DFT results

* Pb3Ti2O7 (#44): r2SCAN, averaged at 300 K mean hole mass 0.86 mₑ
* RbRh2Sb2 (I4/mmm): linear response in PBEsol electron-phonon coupling λ 0.29
* lead dichloride (PbCl2) (#189): PET-MAD, harmonic (on a structure that the potential relaxed and DFT didn't) lowest optical phonon at Γ (negative if imaginary) by a learned potential -43 cm⁻¹, highest phonon at Γ without the LO shift by a learned potential 243 cm⁻¹, lowest phonon among the waves that double the cell (negative if imaginary) by a learned potential -51 cm⁻¹, most imaginary phonon (negative, or 0 if there is none) by a learned potential -51 cm⁻¹, top of the phonon spectrum by a learned potential 243 cm⁻¹
* TiW2NiB3 (#63): r2SCAN+rVV10 volume 10.2 Å³ per atom
* Cu2ZnHfTe4 (#111): DFT-r2SCAN formation energy -0.53 eV per atom
* RhZn2 (#139): DFT-r2SCAN energy above competing phases 55 meV/atom, states at Fermi level 0.24 per eV per atom
* ScTiB2C (#160): DFT-r2SCAN formation energy -0.87 eV per atom
* LiMgGa (Cmcm): r2SCAN, for the best-conducting or the mean polarisation energy of the lowest plasmon for the best-conducting or the mean polarisation 12.47 eV
* RaBaI2F2 (P4mm): DFT-r2SCAN magnetic moment 0.00 μB per atom
* BaB2C2 (I4/mcm): DFT-HSE06 theoretical least direct gap 0.88 eV
* RaNiS2 (#63): Boltzmann equation in r2SCAN+rVV10 mean lattice thermal conductivity at 300 K by the Boltzmann equation in r2SCAN 2.93 W/(m K)
* KTeOF3 (#86): DFT-r2SCAN density 3.97 g/cm³, energy above competing phases -29 meV/atom, cohesive energy 3.73 eV/atom
* AcRu2Si2 (#139): PBEsol, at 300 K with vibrations volume at 300 K with vibrations by PBEsol 18.45 Å³ per atom
* Li8Ca3MgF16 (I4/mmm): r2SCAN, harmonic lowest optical phonon at Γ (negative if imaginary) by r2SCAN 31 cm⁻¹, highest phonon at Γ without the LO shift by r2SCAN 633 cm⁻¹, lowest phonon among the waves that double the cell (negative if imaginary) by r2SCAN 18 cm⁻¹, most imaginary phonon (negative, or 0 if there is none) by r2SCAN 0 cm⁻¹, top of the phonon spectrum by r2SCAN 658 cm⁻¹, mean phonon frequency by r2SCAN 307 cm⁻¹
* LiNpO4 (#166): DFT-r2SCAN volume 11.8 Å³ per atom
* LiMg3Au4Ge4 (#215): DFT-r2SCAN ratio of the second-greatest to the greatest of the three principal plasma energies 1
* MgCuIn (P-62m): DFT-r2SCAN formation energy -0.10 eV per atom
* NaHf2CO2 (#164): DFT-r2SCAN volume 12.2 Å³ per atom
* Li2Ag3 (R-3m): DFT-r2SCAN phonon-limited resistivity at 300 K 5.2 μΩ cm
* cadmium germanium nitride (CdGeN2) (#122): DFT-r2SCAN formation energy -0.10 eV per atom
* PrRuGe (#129): DFT-r2SCAN formation energy -0.71 eV per atom
* LiB6C (Amm2): DFT-r2SCAN electronic permittivity 7.22, lowest optical vibration at Γ 121 cm⁻¹, highest vibration at Γ, with the longitudinal shift 1580 cm⁻¹
* rubidium hexafluoronickelate(IV) (Rb2NiF6) (#225): r2SCAN+rVV10 theoretical Kane energy of the transition across the least direct gap 0.00 eV, theoretical height of the onset of absorption above the band gap 0.23 eV
* YTa3S6 (#155): DFT-r2SCAN magnetic moment 0.00 μB per atom
* In2TeSe (P63mc): a calculation of effective masses (r2SCAN on HSE06's structure, without spin-orbit coupling) mean hole mass 0.514 mₑ, density-of-states mass of the electrons 0.161 mₑ, electron mass in the lightest direction 0.169 mₑ, electron mass in the heaviest direction 0.173 mₑ, electrons' distance to the next band at their edge 0.65 eV, density-of-states mass of the holes 1.45 mₑ
* Ra3Sr (Pm-3m): PBEsol with the coupling to phonons Sommerfeld coefficient γ 19.92 mJ/(mol K²)
* sodium tantalum oxide (NaTaO3) (#161): DFT-r2SCAN static dielectric constant 86.7; vs measured: NaTaO3 (Pnma): static permittivity 113.8 (polycrystal, microwave measurement at 3.52 GHz)
* zincospiroffite (Zn2Te3O8): DFT-r2SCAN theoretical least direct gap 3.89 eV
* Li2ThAs2 (#164): HSE06+D3 formation energy -1.19 eV per atom
* Na2TiOBr4 (#44): DFT-HSE06 theoretical band gap 3.25 eV
* LiTaS2 (#11): DFT-r2SCAN density 6.49 g/cm³, energy above competing phases 90 meV/atom, cohesive energy 5.22 eV/atom, states at Fermi level 0.20 per eV per atom
* Na4CuAgSb2 (#12): r2SCAN with spin-orbit coupling spin splitting at the valence edge in r2SCAN 0.000 meV, Rashba coefficient of the valence edge in r2SCAN 0.00 eV Å, spin splitting at the conduction edge in r2SCAN 0.000 meV, Rashba coefficient of the conduction edge in r2SCAN 0.00 eV Å, valley splitting of the valence edge in r2SCAN 0.000 meV